Calculated properties

DFT-PBE gives VAu2 in Cmcm an atomic volume of 16.8 Å³/atom. In experiments on it, the volume is 15.93 Å³/atom (diffraction). r2SCAN+rVV10, corrected for spin-orbit coupling gives BiKSe2 in No. 166 a calculated lowest direct bandgap of 1.22 eV. When BiKSe2 (alloy, Fm-3m) is measured, the band gap is 0.84 eV (diffuse reflectance). r2SCAN+D4 gives Bi2Ge3O9 in P63/m a modulus of elasticity in shear (isotropic) of 36.2 GPa, an orientation-averaged Young's modulus of 89.0 GPa, an effective isotropic Poisson ratio of 0.231, a single-crystal elastic constant C11 of 116 GPa, a single-crystal elastic constant C12 of 20.1 GPa and a single-crystal elastic constant C13 of 35.1 GPa. vdW-DF-cx gives MnCoNiLi3O6 in No. 5 (remark: without LO-TO splitting) a highest Γ-point phonon frequency of 580 cm⁻¹. HSEsol gives chalcopyrite silver indium sulfide an atomic volume of 23.9 Å³/atom. As measured, it has a volume of 24.16 Å³/atom (diffraction). RPBE gives EuAuSb in P63/mmc an atomic volume of 28.4 Å³/atom. As measured, it has a volume of 26.70 Å³/atom (diffraction). revPBE predicts that honeycomb lithium iridate has a formation energy of -1.27 eV per atom. DFT-r2SCAN predicts that ZnYCsSe3 in No. 63 has an atomic volume of 30.6 Å³/atom. Experiment gives it a volume of 29.82 Å³/atom (153 K, diffraction). B3LYP predicts that rock-salt CaO in Fm-3m has a Debye temperature θ_D of 663 K. As measured, it has a Debye temperature of 674.4 K (rock salt, 298 K, from elastic constants, Hill average, pulse ultrasonics). optB86b-vdW gives half-Heusler SnCoTi an atomic volume of 17.1 Å³/atom. Experiment gives it a volume of 17.97 Å³/atom (diffraction). HSE06, Reuss's bound, as under hydrostatic pressure gives thenardite-type cadmium orthosilicate a compression modulus of 114 GPa. As measured, it has a bulk modulus of 119.2 GPa (single crystal, 298 K, single-crystal X-ray diffraction in a diamond-anvil cell to 9.51 GPa). vdW-DF-cx predicts that Fe3Y in No. 166 has a net magnetization of 1.26 μB per atom. In experiments on Fe3Y (R-3m), the net moment is 1.33 μB/atom (at 2 K, by SQUID magnetometry, on a polycrystal).